| Compound | Space group | System | Functional | Fractional contribution of the wave-like channel to κph at room temperature from the BTE using a machine-learning potential (MLP) [%] | Relative contribution of four-phonon processes to the scattering of heat-carrying modes at room temperature, from the Boltzmann transport equation with a machine-learned potential [%] | Mean free path above which phonons carry half of the heat at room temperature (Boltzmann transport, machine-learned potential) [nm] | a-axis lattice thermal conductivity at room temperature (BTE, machine-learned potential) [W/mK] | MLIP-BTE κl ∥ b at room temperature [W/mK] | κL along c at room temperature (MLIP-BTE) [W/mK] | measured |
|---|---|---|---|---|---|---|---|---|---|---|
| Tl2TiW2Se6 | P-62m | temperature: 300 | Boltzmann equation in PET-MAD, on a structure that the potential relaxed and DFT didn't | 3.85 | 11.5 | 12.8 | 2.88 | 2.88 | 0.31 | - |
| PtPdS2 | P42/m | temperature: 300 | Boltzmann equation in PET-MAD, on a structure that the potential relaxed and DFT didn't | 0.38 | 8.4 | 140.0 | 24.38 | 24.38 | 19.18 | - |
| Ga2OF4 | P21/c | temperature: 300 | Boltzmann equation in PET-MAD, on a structure that the potential relaxed and DFT didn't | 12.00 | 8.0 | 21.0 | 3.56 | 4.97 | 5.45 | - |
| ScSiO2N | C2/m | temperature: 300, grain: 20 | Boltzmann equation in PET-MAD, on a structure that the potential relaxed and DFT didn't | 1.67 | 4.6 | 31.8 | 9.33 | 27.44 | 19.97 | - |
| HgCdTe2 | P-4m2 | temperature: 300 | Boltzmann equation in PET-MAD, on a structure that the potential relaxed and DFT didn't | 5.42 | 43.5 | 24.6 | 1.24 | 1.24 | 1.02 | - |
| copper gallium telluride (CuGaTe2) | P-4m2 | temperature: 300 | Boltzmann equation in PET-MAD, on a structure that the potential relaxed and DFT didn't | 0.29 | 16.8 | 172.7 | 15.57 | 15.57 | 13.57 | CuGaTe2 (I-42d): thermal conductivity 5.5 W/(m K) (polycrystal, 97% dense, 300 K, absolute steady-state method); CuGaTe2 (chalcopyrite, I-42d): thermal conductivity 0.064 W/(cm K) |
| Cs3CuGeTe4 | P212121 | temperature: 300 | Boltzmann equation in PET-MAD, on a structure that the potential relaxed and DFT didn't | 46.75 | 11.3 | 9.1 | 0.24 | 0.25 | 0.26 | - |
| CaLi2O2 | P-3m1 | temperature: 300 | Boltzmann equation in PET-MAD, on a structure that the potential relaxed and DFT didn't | 3.37 | 6.7 | 26.3 | 11.23 | 11.23 | 10.04 | - |
| YOF | P4/nmm | temperature: 300, grain: 20 | Boltzmann equation in PET-MAD, on a structure that the potential relaxed and DFT didn't | 9.00 | 8.0 | 4.2 | 7.02 | 7.02 | 3.87 | - |
| BiLaO3 | R3c | temperature: 300 | Boltzmann equation in PET-MAD, on a structure that the potential relaxed and DFT didn't | 34.11 | 14.5 | 4.0 | 1.94 | 1.94 | 1.54 | - |
| Sr3HgHf2TiSnO12 | P1 | temperature: 300 | Boltzmann equation in PET-MAD, on a structure that the potential relaxed and DFT didn't | 37.52 | 9.5 | 2.9 | 1.77 | 1.91 | 1.64 | - |
| CdBaSiSe4 | Fdd2 | temperature: 300 | Boltzmann equation in PET-MAD, on a structure that the potential relaxed and DFT didn't | 18.82 | 6.7 | 78.9 | 0.76 | 0.91 | 1.05 | - |
| Na2InHf2N4F | R-3m | temperature: 300 | Boltzmann equation in PET-MAD, on a structure that the potential relaxed and DFT didn't | 2.50 | 8.1 | 19.2 | 14.72 | 14.72 | 1.96 | - |
| Mn2La2O7 | Fd-3m | temperature: 300 | Boltzmann equation in PET-OMat, on a structure that the potential relaxed and DFT didn't | 12.25 | 8.2 | 22.6 | 4.74 | 4.74 | 4.74 | - |
| CuLaO2 | R-3m | temperature: 300 | Boltzmann equation in PET-MAD, on a structure that the potential relaxed and DFT didn't | 0.84 | 19.1 | 174.0 | 14.05 | 14.05 | 16.01 | - |
| YGeAsO6 | P312 | temperature: 300 | Boltzmann equation in PET-MAD, on a structure that the potential relaxed and DFT didn't | 2.14 | 2.4 | 42.2 | 16.46 | 16.46 | 12.03 | - |
| SnBeP2 | I-42d | temperature: 300 | Boltzmann equation in PET-MAD, on a structure that the potential relaxed and DFT didn't | 0.32 | 7.9 | 372.8 | 33.88 | 33.88 | 30.70 | - |
| copper gallium diselenide (CuGaSe2) | P-4m2 | temperature: 300 | Boltzmann equation in PET-MAD, on a structure that the potential relaxed and DFT didn't | 1.05 | 15.2 | 118.5 | 7.83 | 7.83 | 6.87 | - |
| RbBaBi | P-62m | temperature: 300 | Boltzmann equation in PET-MAD, on a structure that the potential relaxed and DFT didn't | 15.51 | 13.7 | 9.5 | 0.49 | 0.49 | 0.53 | - |
| Cs4RbSiBiAs2 | P21/m | temperature: 300 | Boltzmann equation in PET-MAD, on a structure that the potential relaxed and DFT didn't | 38.18 | 22.0 | 3.6 | 0.20 | 0.33 | 0.19 | - |
| vanadyl phosphate (VPO5) | Pnma | temperature: 300 | Boltzmann equation in PET-MAD, on a structure that the potential relaxed and DFT didn't | 11.96 | 12.9 | 8.1 | 2.49 | 6.40 | 2.86 | - |
| cadmium diphosphide (CdP2) | Pna21 | temperature: 300 | Boltzmann equation in PET-MAD, on a structure that the potential relaxed and DFT didn't | 1.00 | 7.0 | 211.6 | 7.10 | 7.25 | 8.15 | CdP2 (P43212): thermal conductivity 15 W/(m K) (single crystal, 300 K) |
| BaB4S7 | Pmn21 | temperature: 300 | Boltzmann equation in PET-MAD, on a structure that the potential relaxed and DFT didn't | 4.36 | 4.7 | 61.4 | 4.28 | 5.95 | 6.35 | - |
| Bi2Ga3InNa4Sb14 | Pm | temperature: 300 | Boltzmann equation in PET-MAD, on a structure that the potential relaxed and DFT didn't | 16.93 | 16.4 | 8.7 | 0.31 | 1.19 | 0.38 | - |
| BaAs2O6 | P-31m | temperature: 300 | Boltzmann equation in PET-MAD, on a structure that the potential relaxed and DFT didn't | 2.96 | 5.7 | 21.1 | 13.44 | 13.44 | 5.21 | - |
| aluminum tantalate (AlTaO4) | Pbcn | temperature: 300 | Boltzmann equation in PET-MAD, on a structure that the potential relaxed and DFT didn't | 6.10 | 4.4 | 39.0 | 13.68 | 7.37 | 11.85 | AlTaO4 (C2/m): thermal conductivity 3.9 W/(m K) (polycrystal, 94.5% dense, 298 K, laser flash with DSC heat capacity) |
| Hf2N2S | P-3m1 | temperature: 300 | Boltzmann equation in PET-MAD, on a structure that the potential relaxed and DFT didn't | 0.79 | 3.9 | 30.0 | 14.06 | 14.06 | 8.02 | - |
| nickel germanate (Ni2GeO4) | Fd-3m | temperature: 300 | Boltzmann equation in PET-OMat, on a structure that the potential relaxed and DFT didn't | 1.79 | 3.4 | 112.3 | 28.53 | 28.53 | 28.53 | - |
| Bi2Ni2Zr2KSb | P3m1 | temperature: 300 | Boltzmann equation in PET-MAD, on a structure that the potential relaxed and DFT didn't | 2.00 | 6.0 | 25.7 | 3.66 | 3.66 | 0.74 | - |
| Hf2NaCs3O6 | Ama2 | temperature: 300 | Boltzmann equation in PET-MAD, on a structure that the potential relaxed and DFT didn't | 29.00 | 10.0 | 5.3 | 1.29 | 0.78 | 0.54 | - |
| Mg11HgAs8 | C2 | temperature: 300 | Boltzmann equation in PET-MAD, on a structure that the potential relaxed and DFT didn't | 35.51 | 11.0 | 20.0 | 1.03 | 0.95 | 0.93 | - |
| Ni2ZnSeO6 | R-3 | temperature: 300 | Boltzmann equation in PET-OMat, on a structure that the potential relaxed and DFT didn't | 7.74 | 11.2 | 10.0 | 5.75 | 5.75 | 1.87 | - |